Calculated properties

Formula & Space group & Method & Remark & Theoretical band gap [eV] & measured \\
\hline
trigonal Ba$_{3}$ZnTa$_{2}$O$_{9}$ (barium zinc tantalum oxide) & P$\bar{3}$m1 & HSE06 hybrid DFT & - & 5.0 & - \\
orthorhombic Sr$_{2}$Ga$_{2}$F$_{10}$·H$_{2}$O & Cmce & DD-r2SCANH with spin-orbit coupling & - & 11.6 & - \\
K16Na16GeO3(TeO3)15 & P3 & HSE06 hybrid DFT & - & 4.7 & - \\
tetragonal terbium palladium antimonide Tb$_{5}$Pd$_{2}$Sb & I4/mcm & r2SCAN meta-GGA & 4f levels left out & 0.0 & - \\
monoclinic lead zirconium oxide PbZrO$_{4}$ & P2/c & HSE06 hybrid DFT & - & 3.3 & - \\
stillwellite-type LBGO & P3$_{1}$21 & an optimally tuned hybrid with spin-orbit coupling & - & 6.9 & - \\
mullite-type Bi$_{2}$Ga$_{4}$O$_{9}$ & - & HSE06 hybrid DFT & - & 4.3 & band gap = 2.75 eV (powder) \\
epsilon-cobalt monosilicide & - & r2SCAN meta-GGA & - & 0.0 & - \\
orthorhombic intermetallic Na$_{2}$Au$_{4}$Zn$_{3}$ & Cmcm & r2SCAN meta-GGA & - & 0.0 & - \\
BaTi3Nb4O17 & Cmcm & HSE06 hybrid DFT & - & 3.8 & - \\
hexagonal BaCdOTe & P6$_{3}$mc & HSE06+D3 & - & 2.6 & - \\
monoclinic Ag$_{16}$HgCd$_{7}$Si$_{8}$S$_{32}$ & Cm & r2SCANh & - & 2.1 & - \\
X2-scandium monosilicate & - & r2SCAN meta-GGA & - & 5.1 & - \\
monoclinic AgCrP$_{2}$S$_{6}$ (silver chromium thiophosphate) & C2/c & r2SCAN+rVV10 & - & 1.1 & AgCrP2S6 (P2/c): optical gap = 1.32 eV (300 K, absorption onset from transmission and reflection) \\
monoclinic V$_{2}$O$_{3}$(SeO$_{4}$)$_{2}$ & P2$_{1}$/c & HSE06 hybrid DFT & - & 4.0 & - \\
rhombohedral magnesium vanadium oxide MgVO$_{3}$ & R$\bar{3}$ & HSE06 hybrid DFT & - & 3.1 & - \\
zircon-type ZrSiO$_{4}$ & - & DD-r2SCANH with spin-orbit coupling & - & 7.7 & band gap = 6.5 eV (body-centred tetragonal, approximate) \\
Sr2ZnSi2O7 & P-421m & DD-r2SCANH with spin-orbit coupling & - & 7.8 & - \\
tetragonal lanthanum platinum silicide LaPt$_{2}$Si$_{2}$ & P4/nmm & r2SCAN+rVV10 & - & 0.0 & band gap = 0 eV (CaBe2Ge2 type, a metal, no gap) \\
Zr2Ge3 & Fmmm & r2SCAN meta-GGA & - & 0.0 & - \\
GaTaO4 & C2/m & HSE06 hybrid DFT & - & 5.8 & GaTaO4 (P2/c): band gap = 4.61 eV (powder, diffuse reflectance) \\
β-arsenic(III) telluride & - & HSE06+D3 & - & 0.3 & As2Te3 (C2/m): band gap = 1.0 eV (298 K) \\
AgInS2 & Pna21 & HSE06 hybrid DFT & - & 1.7 & band gap = 1.98 eV (300 K, polarized electroreflectance) \\
rhombohedral ordered Hg$_{0.5}$Cd$_{0.5}$Te & R3m & r2SCAN+rVV10 & - & 0.2 & - \\
rhombohedral BiSb$_{3}$S$_{6}$ & R3m & HSE06 hybrid DFT & - & 0.9 & - \\
Fe2Te4O11 & P21/c & r2SCAN+U & - & 2.5 & - \\
Gd2GeO5 & P21/c & HSE06 hybrid DFT & - & 5.6 & - \\
orthorhombic Cs$_{7}$RbHg$_{4}$Ge$_{4}$Te$_{16}$ & F222 & HSEsol & - & 1.1 & - \\
rhombohedral RbUBr$_{6}$ (rubidium hexabromouranate(V)) & R$\bar{3}$ & HSE06 hybrid DFT & - & 2.9 & - \\
cubic calcium zirconium sulfide Ca$_{6}$ZrS$_{8}$ & Fm$\bar{3}$m & HSE06 hybrid DFT & - & 3.1 & - \\
chalcopyrite beryllium silicon nitride & - & TASK & - & 4.8 & - \\
Ti2WPd & Fm-3m & DFT (PBEsol) & - & 0.0 & - \\